First-principles data

With DFT (LDA), we obtain for a sheet of Sn2S3Se a cell parameter a of 3.659 Å, a b of 6.332 Å, an average nearest-neighbor distance of 2.577 Å and a thickness d from the bottommost to the topmost atom of 3.083 Å.
With optB88-vdW, we obtain for TiNb2HfC4 (R3m, rhombohedral) a near-Fermi-level density of states (DOS, window half-width ≈ 0.2 eV) of 0.316 states/eV per atom.
Calculations on wurtzite-derived magnesium germanium nitride (-1% biaxial strain in the (001) plane) with DFT (LDA) yield a cell parameter a of 5.405 Å, a b of 6.500 Å, a c of 5.169 Å, a D_calc of 4.570 g/cm³, an average nearest-neighbor distance of 1.891 Å and a shortest N nearest-neighbour distance of 1.837 Å. Experiment gives MgGeN2 (Pna21) a = 5.502, b = 6.625, c = 5.184 Å (293 K, powder XRD, on the paper's own axes). Experiment gives unstrained MgGeN2 (Pna21) a density of 4.41 g/cm³ (X-ray density, X-ray powder diffraction).
With TPSS, we obtain for PbHfSr2O6 (P4/m, tetragonal) (remark: doubtful: it includes the strain energy of another functional's geometry) a ΔHf of -2.60 eV per atom.
With PBE+U, we obtain for Sc2BiFeO6 (Cm) (-2% biaxial strain in the (001) plane) a magnetization M of 0.50 Bohr magnetons per atom.
Calculations on Sn2Ge3SSe4 (Cm, monoclinic) with DFT-PBEsol yield an atomic volume of 23.3 A^3/atom.
Calculations on LiAuO (Fddd) (-1.5% uniaxial strain along [100]) with DFT-PBE yield a longest Au bond length in the first coordination shell of 2.093 Å and a ⟨ε⊥⟩ of 0.796 %.
With SevenNet-l3i5 (machine-learned potential), we obtain for PbTiSr2O6 (P4/mmm, tetragonal) a shear modulus (VRH average) of 74.39 GPa, a Hill-averaged Young's modulus of 186.9 GPa, an elastic stiffness c11 of 245.1 GPa, an elastic stiffness c12 of 71.41 GPa, an elastic stiffness c13 of 66.84 GPa and an elastic stiffness c33 of 247.7 GPa.
Calculations on Mg4TeSe3 (R3m, rhombohedral) (-3% biaxial strain in the (0001) plane) with SevenNet-0 (machine-learned potential) yield a strain energy of 14.40 meV/atom and a half-trace of the in-plane stress tensor (compression negative) of -2.789 GPa.
With DFT-PBE, we obtain for Sn3Ge5 (Cm, monoclinic) a near-Fermi-level density of states (DOS, window half-width ≈ 0.2 eV) of 0.176 states/eV per atom.
With DFT-PBE, we obtain for K2VNbO6 (Pm) (remark: doubtful) a conduction-band effective mass of 0.61 m0.
With DFT-PBE, we obtain for cubic Laves phase Cr2Nb (+1% biaxial strain in the (001) plane) a near-Fermi-level density of states (DOS, window half-width ≈ 0.2 eV) of 1.112 states/eV per atom, a strain energy of 1.713 meV/atom and a half-trace of the in-plane stress tensor (compression negative) of 2.293 GPa.